Computed values

We ran DFT (r2SCAN) on orthorhombic K1 Li2 Sb1 (space group Pmmn) and found that its computed smallest direct gap is 1.397 eV.
When InGa2Al2Sb5 (space group I-4m2) is calculated with hybrid DFT (HSE06), the lowest optical phonon at the zone centre (negative if imaginary) is 42.32 cm⁻¹.
When cubic Fr2 I6 K1 Y1 (space group Fm-3m) is calculated with SCAN (remark: doubtful: it includes the strain energy of another functional's geometry), the energy of formation is -1.8 eV/atom.
When monoclinic Al1 In1 S3 (space group C2/m) is calculated with MACE-MPA-0+D3(BJ) (machine-learned potential), the volume is 23 Å³/atom.
We ran DFT (PBEsol) on monoclinic Ag2 H5 Na3 (space group C2/m) (at the lattice parameters of K2Na3H5) and found that its computed band gap is 1.2 eV.
We ran r2SCAN+rVV10 on TiVTa2O8 (space group Imm2) and found that its energy of formation is -3.1 eV/atom.
When fluorite-type gold dialuminide (under biaxial strain of +1.2% in the (001) plane) is calculated with DFT (r2SCAN) (remark: without LO-TO splitting), the top optical phonon is 274 cm-1.
When cubic Hg1 Ni1 (space group Pm-3m) (under biaxial strain of -1.5% in the (001) plane) is calculated with DFT (LDA), the density of states within about 0.2 eV of the Fermi level is 0.617 states/eV per atom and the mean Fermi velocity is 5.358 10⁵ m/s.
We ran HSE06+D3(BJ) on TiSnS4 (space group P3m1) (-3% biaxial strain in the (0001) plane, other dimensions held) and found that its computed band gap is 0.9 eV.
When trigonal Cl6 Cs1 Pb1 Tl1 (space group P312) (+2% biaxial (11-20) strain at constant perpendicular cell length) is calculated with MACE-MPA-0 (machine-learned potential), the energy relative to the unstrained cell is 2.201 meV/atom and the mean in-plane stress, positive in tension is 0.396 GPa.
When cubic O1 V1 Zr3 (space group Pm-3m) is calculated with PBEsol+U, the lowest optical phonon at the zone centre (negative if imaginary) is 161.2 cm⁻¹.
We ran LAK on chalcopyrite silver gallium diselenide (space group I-42d) (at p = 3 GPa) and found that its computed smallest direct gap is 1.256 eV. When AgGaSe2 (I-42d) at ambient pressure is measured, the band gap is 1.83 eV.
We ran HISS on monoclinic C6 Hf1 Si4 Ti1 (space group Cm) and found that its computed smallest direct gap is 1.926 eV and its hole mass (harmonic mean over directions) is 1.041 m_e.
We ran DFT (PBEsol) on rhombohedral Ca2 Cd1 O6 W1 (space group R3) and found that its lowest optical phonon at the zone centre (negative if imaginary) is 118.2 cm⁻¹, its mean electronic relative permittivity is 4.726, its long-wavelength refractive index (mean over directions) is 2.174 and its birefringence (extraordinary less ordinary index) is -0.035.
We ran hybrid DFT (HSE06) on Ru4Zn2GaGe (space group P4/mmm) and found that its computed band gap is 0.0 eV.
When rhombohedral N2 Y2 Zr1 (space group R-3m) is calculated with HSE06+D3(BJ), the energy of formation is -1.6 eV/atom.